First-principles data

## trigonal YGa2BN4 (P3m1, no. 156)
r²SCAN results
remark: without LO-TO splitting
top zone-centre optical mode: 1184 cm-1

## tetragonal BaCaHf2O6 (P4mm, no. 99), ordered, space group P4mm, 33% unlike pairs
optB88-vdW results
remark: doubtful: it includes the strain energy of another functional's geometry
ΔE relative to the I4mm configuration: 9.634 meV per atom

## hexagonal InGaO3, [0001] axis strained uniaxially by +1%
PBEsol results
a: 3.319 Å
lattice parameter c: 12.18 Å
crystallographic density D_x: 6.646 g/cc
mean nearest-neighbour (NN) spacing: 1.996 Å
min. In–1NN distance: 2.194 Å
longest In bond length in the first coordination shell: 2.194 Å
measured: unstrained InGaO3 (P63/mmc): a = 3.31, c = 12.039 Å (database record of J. Inorg. Nucl. Chem. 30)

## rhombohedral ZnAl (R-3m, no. 166), +3% biaxial (0001) strain at constant perpendicular cell length
PET-OMAD-S (machine-learned potential) results
lowest zone-center optical phonon frequency (negative if imaginary): 144.2 cm-1

## rhombohedral BeAg4O6 (R-3m, no. 166)
optB88-vdW results
average volume per atom: 14.6 Å³ per atom

## monoclinic PbGeSi4N8 (Pm, no. 6)
r²SCAN results
E_f: -0.59 eV/atom

## CdZnTi2O6 (R3), +1% biaxial strain in the (0001) plane
PBEsol results
remark: doubtful
effective mass of electrons: 2.92 m_0

## tetragonal Sr2RuSnO6 (I4/m, no. 87)
SCAN results
mean density of states in a window of roughly ±0.2 eV centred on E_F: 0.925 states/eV per atom
max. atomic spin moment m_s: 0.000 μ_B

## orthorhombic Si8CGe7 (Amm2, no. 38), [100] axis strained uniaxially by -1%
PBEsol results
average volume per atom: 19.6 Å³ per atom

## tetragonal barium titanate, biaxially strained by -2.4% in the (110) plane
rigid-ion Morse (force field) results
remark: doubtful
strain energy E_s: 16.84 meV per atom
mean biaxial stress (tension positive): -9.088 GPa

## PbSc2B2Se7 (R32)
MACE-MPA-0 (machine-learned potential) results
lowest zone-center optical phonon frequency (negative if imaginary): -27.05 cm-1

## hexagonal SnMgTe2 (P-6m2, no. 187), under an applied pressure of 4 GPa
rev-vdW-DF2 results
volume change: -14.23 %

## cubic Ba2ZrTiO6 (Fm-3m, no. 225)
PBE results
effective mass of electrons: 0.64 m_0

## orthorhombic Co2PtAl (Pmmm, no. 47), +1.6% biaxial (100) strain at constant perpendicular cell length
MACE-MPA-0 (machine-learned potential) results
strain energy E_s: 9.584 meV per atom
mean biaxial stress (tension positive): 7.176 GPa

## tetragonal Ba3ZrPb2O9 (P4/mmm, no. 123)
PBEsol results
remark: without LO-TO splitting
top zone-centre optical mode: 672 cm-1

## NiSi2 (Fm-3m), at 3 GPa
PBEsol results
lowest zone-center optical phonon frequency (negative if imaginary): 324.7 cm-1